DFT results

Within DFT (r2SCAN), GdCuOSe (space group No. 129) is found to have a cell volume per atom of 16.7 Å3/atom.
NpO3 (space group No. 140) was studied in hybrid DFT (HSE06), where its calculated direct gap Eg^dir equals 3.60 eV and its ρ equals 6.58 g/cm^3.
NbRh2 (space group No. 62) was studied in DFT-PBE, where its magnetic moment per atom equals 0.00 μ_B/atom.
Within DD-r²SCANH with spin-orbit coupling, CsMoO3(OH) (space group No. 14) is found to have a calculated Eg of 7.96 eV.
LiTiO(PO4) (space group No. 14) was studied in DFT (r2SCAN), where its ε_elec from r2SCAN equals 3.80.
Within DFT (r2SCAN), tetragonal BiOCl is found to have an ε_elec from r2SCAN of 5.42.
Within DFT (r2SCAN), Ni6SnTe2 (space group No. 107) is found to have a cell volume per atom of 15.1 Å3/atom.
Within hybrid DFT (HSE06), brannerite-type ZnV2O6 is found to have a calculated direct gap Eg^dir of 3.72 eV. When ZnV2O6 (C2/m) is measured, the smallest direct gap is 2.6 eV (powder, diffuse reflectance).
Ca4Bi2O (space group I4/mmm) was studied in hybrid DFT (HSE06), where its calculated direct gap Eg^dir equals 1.74 eV.
Sn in Al29Ga19N48 was studied in HSE (32% exact exchange), where its formation energy ΔEf from strain-free parent binaries equals 11 meV per cation.
Within DFT (r2SCAN), Lu2MgNiCd (space group Cmcm) is found to have a ρ of 8.33 g/cm^3, a signed distance to the hull of all other phases (positive above) of 50 meV per atom, an energy of cohesion of 3.49 eV/atom and an electronic density of states at the Fermi level N(EF) of 0.46 per eV per atom.
Within our DFT code (PBE-D4), the AlPO4 molecular sieve with AFI topology at 5 bar and 370 K (100% SF6) is found to have a heat of adsorption (−ΔH_ads) of 40.1 kJ/mol and a diffusion barrier height of 0.898 RT.
The (10-10) surface of D019 ZrNi3 (space group P63/mmc) (no spin) was studied in DFT (r2SCAN), where its surface energy γ equals 2.29 J/m².
Within DFT-PBE, SrTaAsO6 (space group P312) is found to have a ρ of 5.81 g/cm^3, a signed distance to the hull of all other phases (positive above) of 55 meV per atom and an energy of cohesion of 5.83 eV/atom.
Na3NO4 (space group No. 161) was studied in DFT (r2SCAN), where its cell volume per atom equals 11.1 Å3/atom.
an Al3InP4 layer with thickness d = 0.7 µm and doping N = 3·10¹⁶ cm⁻³ was studied in VASP (mBJ) (remark: an upper limit), where its log10 tunneling leakage at breakdown equals -20 A/cm².
Within DFT (r2SCAN), MnCu5Be2 (space group I4/mmm) is found to have a formation energy of -0.06 eV/atom.
GaSb, doped with 10^18.85 cm⁻³ Be, grown at 700 °C with anion share 0.54 was studied in VASP (PBEsol), where its base-10 logarithm of the hole concentration per cm³ equals 19.55, its acceptor energy level equals 0.0100 eV and its chemical-potential supersaturation equals -0.554 eV.
a crystal of GaSb with zinc doping of 10^19.95 per cm³, thermally annealed at 500 °C following 700 °C growth at anion share 0.75 under hydrogen at 10^−3 bar was studied in HSE (33% exact exchange) defect energies in mass action, where its base-10 logarithm of the hole concentration per cm³ equals 19.95, its log₁₀ of the solubility C_sol in cm⁻³ equals 20.56 and its chemical-potential supersaturation equals -0.371 eV.
WSiO5 (space group P4/n) was studied in r²SCAN+rVV10, where its ρ equals 5.95 g/cm^3 and its energy of cohesion equals 6.55 eV/atom.
Within DFT (r2SCAN), Nd4Ni2PbSb3 (space group No. 38) is found to have a ρ of 7.77 g/cm^3, a signed distance to the hull of all other phases (positive above) of 38 meV per atom and an electronic density of states at the Fermi level N(EF) of 0.31 per eV per atom.
Within DFT (r2SCAN), a neutral oxygen vacancy (VO) in 1:2 ordered perovskite Ba3MgNb2O9 is found to have a vacancy-induced Δμ_tot of 0.00 Bohr magnetons.
Within a learned potential, which relaxed it where DFT didn't, Ba3CaAl8 (space group No. 123) is found to have a relaxed volume (MLIP only) of 27.62 Å3/atom, a MLIP formation energy of the MLIP-relaxed structure of -0.263 eV/atom and a distance to the convex hull for the structure optimised solely with a machine-learnt potential of 51 meV per atom.
Within DFT-PBE, a (110)-oriented IrPtBe2 surface (space group No. 225) is found to have a surface energy γ of 2.44 J/m².